Calculated properties

[r²SCAN] C4H9NO4Se in Pc, at 3 gigapascals: computed smallest direct gap = 4.086 eV
[HSE] BeHgGeSe4 in I-4: computed smallest direct gap = 1.761 eV, hole mass (harmonic mean over directions) = 0.299 m_e
[r²SCAN] Mg2Be2ZnTe5 in R3m, at 1 gigapascals: lattice constant a = 3.968 Å, lattice constant c = 49.72 Å, density = 5.657 g/cm³, mean distance to the nearest neighbour = 2.779 Å, shortest distance from Mg to its first shell of neighbours = 2.897 Å, longest distance from Mg to its first shell of neighbours = 2.953 Å
[LAK] NbO2 in I41/amd: density of states within about 0.2 eV of the Fermi level = 0.234 states/eV per atom
[PBE0] HfSn5N8 in R-3m: computed smallest direct gap = 2.504 eV
[SOGGA] Sc5As4Se in I4/m (remark: doubtful: it includes the strain energy of another functional's geometry): energy of formation = -1.47 eV/atom
[SevenNet-l3i5 (machine-learned potential)] Ba2La2O5 in P2_1/c: lowest optical phonon at the zone centre (negative if imaginary) = 51.42 cm⁻¹
[optB88-vdW] divanadium pentoxide (V2O5) in Pnma: computed band gap = 1.95 eV; vs measured: V2O5 (orthorhombic layered (Pmmn)): optical gap 2.38 eV (optical reflectance)